DFT results

Task: estimate the DFT-HSE06 result for MnSc2S4 in C2/m, No. 12.
Answer: calculated largest energy gap near the Fermi level 2.207 eV, calculated E_LUMO − E_HOMO 2.207 eV and maximum spin magnetic moment on a single atom 4.539 μB
In experiments on MnSc2S4 (cubic spinel, Fd-3m), the ordered moment is 5.27 μB (single crystal, for Mn, 1.38 K, single-crystal neutron diffraction refinement).

Q: What does DFT-HSE06 give for the Ni_Hf defect (4-fold site) in Hf3Ge2 in P4/mbm, No. 127 (1 in 18)?
A: The density of states N(E) averaged over approximately E_F ± 0.4 eV is 0.456 states/eV per atom.

Task: estimate the DFT-r2SCAN result for TaBa2N3 in C2/c, No. 15.
Answer: ΔE_f -1.3 eV atom⁻¹

Q: What does r2SCAN+SOC give for the W_Si defect in ditantalum silicide (Ta2Si) in I4/mcm, No. 140 (1 in 8)?
A: The density of states N(E) averaged over approximately E_F ± 0.4 eV is 0.605 states/eV per atom.

Task: estimate the DFT-r2SCAN result for Zr3HfSiC2 in Cmcm, No. 63.
Answer: polycrystalline transverse sound velocity 3.761 km s⁻¹ and elastic-constant Debye temperature T_D 493.1 K

Task: estimate the SCAN result for the Si_In defect (site 2 of 3) in ordered In0.6Al0.4P0.2Sb0.8 in Cm, No. 8 (1 in 9).
Answer: calculated largest energy gap near the Fermi level 0.348 eV and calculated E_LUMO − E_HOMO 0.000 eV

Q: What does DFT-r2SCAN give for In2Sc2Lu2O in Fmmm, No. 69?
A: The average volume per atom is 22 Å3/atom.

Task: estimate the DFT (LDA) result for half-Heusler RhTiSb.
Answer: calculated VBM–CBM gap 0.7 eV

Q: What does DFT-HSE06 give for the neutral Va_Co defect (site 2 of 2) in In2Co3O8 in C2/m, No. 12 (26-atom cell, from the pure elements) (remark: doubtful: it includes the strain energy of another functional's geometry)?
A: The defect formation enthalpy ΔH_f is 7.1 eV.

Task: estimate the PET-OMat-S (machine-learned potential) result for the (100) surface of HfCoFeSi2 in I-4m2, No. 119 (5.6 Å film).
Answer: surface formation energy 2.5 J/m^2

Task: estimate the DFT-PBEsol result for the Al_Pt defect in Ga2Zn2Pt2Mg in R-3m, No. 166 (1 in 8).
Answer: substitutional energy 2.0 eV

Q: What does DFT-HSE06 give for the Ag_Ga defect in GaTi2N in P63/mmc, No. 194 (1 in 8)?
A: The density of states N(E) averaged over approximately E_F ± 0.4 eV is 0.324 states/eV per atom.

Q: What does r2SCAN+rVV10 give for the Zr_Ni defect in wolframite-type nickel(II) molybdate (1 in 4) (remark: not the ground state)?
A: The net magnetic moment of the simulation cell (spin only) is 4 μB and the maximum spin magnetic moment on a single atom is 1.586 μB.

Q: What does MS1 give for the Hf_Zr defect (8-fold site) in Zr5Ge3O in P-31m, No. 162 (1 in 30)?
A: The density of states N(E) averaged over approximately E_F ± 0.4 eV is 0.413 states/eV per atom.

Q: What does DFT-r2SCAN give for TlKI2 in R-3m, No. 166?
A: The ΔE_f is -1.3 eV atom⁻¹.

Q: What does DFT-PBEsol give for the (11-20) surface of GaPtBa2 in R3m, No. 160 (9.0 Å film)?
A: The density of states N(E) averaged over approximately E_F ± 0.2 eV is 0.825 states/eV per atom.

Q: What does DFT-PBEsol give for the (110) surface of Hf4CoAg in P4/mmm (6.7 Å film)?
A: The surface formation energy is 2.0 J/m^2.

Q: What does DFT-HSE06 give for the neutral Cu_Mg defect (next to 5 Cu and 3 Ir) in Cu2IrMg3 in P-3m1, No. 164 (48-atom cell, from the pure elements) (remark: doubtful: it includes the strain energy of another functional's geometry)?
A: The defect formation enthalpy ΔH_f is 0.8 eV.

Q: What does DFT-PBEsol give for VSc3O6 in R-3, No. 148?
A: The bulk modulus B_0 is 188 GPa.

Q: What does DFT-r2SCAN give for Nb4Ta2As3P3 in P1, No. 1?
A: The length of lattice vector a is 3.384 Å, the lattice parameter b is 3.396 Å and the length of lattice vector c is 17.59 Å.

Task: estimate the optB86b-vdW result for a (001) film of ScHfAg (about 12 Å thick ({001} on the underlying tetragonal axes), with Y for the outermost Sc).
Answer: work function 3.8 eV

Task: estimate the HISS+SOC result for the (11-20) surface of TiCsO6I in P312, No. 149 (5.2 Å film).
Answer: calculated E_g^dir 5.075 eV

Task: estimate the DFT-r2SCAN result for the (11-20) surface of La2YO3 in P-3m1 (10.5 Å film).
Answer: density of states N(E) averaged over approximately E_F ± 0.2 eV 0.434 states/eV per atom

Q: What does r2SCAN+rVV10 give for the O_N defect in MgSr3N in Pm-3m, No. 221 (1 in 8)?
A: The density of states N(E) averaged over approximately E_F ± 0.4 eV is 0.738 states/eV per atom.

Q: What does PET-MAD-S 1.6 (machine-learned potential) give for Al2RhTa in P4/mmm, No. 123?
A: The lowest q = 0 optical phonon frequency ν_opt (minus sign if imaginary) is 124.2 cm^-1.

Task: estimate the DFT-r2SCAN result for the (11-20) surface of BiY4Mg3 in R-3m, No. 166 (8.0 Å film).
Answer: surface formation energy 0.9 J/m^2

Task: estimate the BEEF-vdW result for the (110) surface of CrGeO4 in I41md, No. 109 (6.6 Å film).
Answer: work function 6.9 eV

Task: estimate the DFT-r2SCAN result for ordered W0.125Mo0.875 in P4/mmm, No. 123.
Answer: length of lattice vector a 4.461 Å and length of lattice vector c 6.300 Å

Task: estimate the r2SCAN+SOC result for the neutral Va_Pd defect in Zn2PdTa in P4/mmm, No. 123 (32-atom cell, from the pure elements).
Answer: defect formation enthalpy ΔH_f 1.4 eV

Q: What does DFT-r2SCAN give for the (010) surface of Mg2Cd3S4Se in Imm2 (8.2 Å film)?
A: The ionization potential (IP) is 6.1 eV.

Task: estimate the PET-OMat-S (machine-learned potential) result for Au2NiLa in Cmcm, No. 63.
Answer: bulk modulus B_0 100 GPa

Q: What does DFT-HSE06 give for the Ta_Sc defect in Co3ZrSc2 in P4/mmm, No. 123 (1 in 8) (remark: doubtful)?
A: The net magnetic moment of the simulation cell (spin only) is 6.96 μB.